Computed values

Task: estimate the HSE03 result for Cu7 In1 O4 (C2/m) (+2.25% isotropic strain within the (001) plane).
Answer: calculated band gap 1.0 eV

Task: estimate the r2SCANh result for tungsten trioxide (WO₃) (Ama2) (in the CrO₃ lattice).
Answer: calculated band gap 3.9 eV
Measurements on unstrained WO3 (phase not stated) find a band gap of 2.6 eV (direct).

Task: estimate the r2SCAN result for Br2 Cl1 Cs1 Sc1 (P4/mmm) (+2.25% isotropic strain within the (110) plane).
Answer: calculated band gap 0.0 eV

Q: What does HSE06@PBE give for rosiaite-type lead metaantimonate (+2.4% isotropic strain within the (101̄0) plane)?
A: The calculated band gap is 3.3 eV.
In experiments on unstrained PbSb2O6 (P-31m), the band gap is 3.54 eV (powder, UV-vis diffuse reflectance).

Q: What does PBE give for Fe3 Ni2 (Immm)?
A: The calculated band gap is 0.0 eV.

Task: estimate the PBEsol result for Fe2PtNi (Pmmm) (+1.2% uniaxial strain along [010]).
Answer: calculated band gap 0.0 eV

Task: estimate the PBE result for rhombohedral antimony (+2% isotropic strain within the (0001) plane).
Answer: calculated band gap 0.0 eV
When unstrained Sb (amorphous) is measured, the band gap is 0.1 eV.

Task: estimate the WC result for W3MoGe3Si5 (P4mm).
Answer: calculated band gap 0.0 eV

Q: What does PBEsol give for HfPt3Si4 (Pm) (+2.4% uniaxial strain along [100])?
A: The calculated band gap is 0.0 eV.

Task: estimate the r2SCAN result for ordered Mg₀.₂Zn₀.₈O (I4̄m2).
Answer: calculated band gap 1.5 eV
Measurements on Mg0.2Zn0.8O (wurtzite, P63mc) find a band gap of 3.58 eV (film, 300 K, UV-Vis transmittance and reflectance).

Task: estimate the GW (G0W0@PBE) result for ordered W₀.₂₅Mo₀.₇₅S₂ (Pmm2) ([100], [010] shear strain component = +5.4%).
Answer: calculated band gap 1.2 eV

Q: What does PBE give for gadolinium scandate (GdScO₃) (P3m1) (in the LaScO₃ lattice)?
A: The calculated band gap is 2.9 eV.

Task: estimate the revTPSS result for 3R-molybdenum ditelluride (R3m) (at a pressure of 1 GPa).
Answer: calculated band gap 0.7 eV
Experimentally, MoTe2 (P63/mmc) at ambient pressure has a band gap of 1.0 eV (indirect, bulk).

Q: What does PBEsol give for VNbO4 (Pc) (-1.6% biaxial strain in the (001) plane)?
A: The calculated band gap is 0.0 eV.

Q: What does PBE0 give for ordered In₀.₅Al₀.₅N (P3m1)?
A: The calculated band gap is 2.8 eV.
When In0.5Al0.5N (alloy, wurtzite, P63mc) is measured, the optical gap is 2.56 eV (film, sputtered on sapphire, degenerate n-type 10^20-10^21 cm-3, Burstein-Moss shifted).

Q: What does HSE06@PBE give for Al1 Ga1 In1 P3 (Imm2) (+3% biaxial strain parallel to (001), zero out-of-plane strain)?
A: The calculated band gap is 2.0 eV.